Simulation summary

ZrTiO4 (#11)
functional: PBEsol
average volume per atom: 10.7 Å³/atom

Nb2WCo9 (#160)
functional: PET-OMat-S (machine-learned potential)
average volume per atom: 11.9 Å³/atom

B-beta CsSnI3
functional: PET-MAD-S 1.6 (machine-learned potential)
average volume per atom: 47.4 Å³/atom
experimental value: CsSnI3 (Pnma): volume 43.59 Å³/atom (300 K, diffraction)

MgZnO2 (#26)
functional: MACE-MPA-0+D3(BJ) (machine-learned potential)
average volume per atom: 12.0 Å³/atom

Fe2Mn (#139)
functional: PBEsol
remark: doubtful
average volume per atom: 10.4 Å³/atom

HgZn3Te3Se (#8)
functional: PBEsol
average volume per atom: 28.1 Å³/atom

HInO2 (Pmn21)
functional: SevenNet-l3i5 (machine-learned potential)
average volume per atom: 10.4 Å³/atom
experimental value: volume 9.80 Å³/atom (diffraction)

Ga4Sc2AlInO12 (#1)
functional: SevenNet-0 (machine-learned potential)
average volume per atom: 11.8 Å³/atom

KBa (#221)
functional: PBEsol
remark: doubtful
average volume per atom: 65.1 Å³/atom

Ge2Sc3SbSe4Te4 (#21)
functional: PBE
average volume per atom: 27.7 Å³/atom

In2AlGaSb4 (#121)
functional: LDA
average volume per atom: 30.5 Å³/atom

Sr2Au2AsBi (#38)
functional: PBEsol
average volume per atom: 26.7 Å³/atom

CaZn4Cu (#65)
functional: LDA
average volume per atom: 15.4 Å³/atom

KPb (#123)
functional: MACE-MPA-0 (machine-learned potential)
average volume per atom: 36.9 Å³/atom
experimental value: KPb (I41/acd): volume 39.21 Å³/atom (diffraction)

zincblende SiGe
functional: PET-MAD-S 1.6 (machine-learned potential)
average volume per atom: 21.4 Å³/atom

SnSiGe4N8 (#6)
functional: r2SCAN
average volume per atom: 12.6 Å³/atom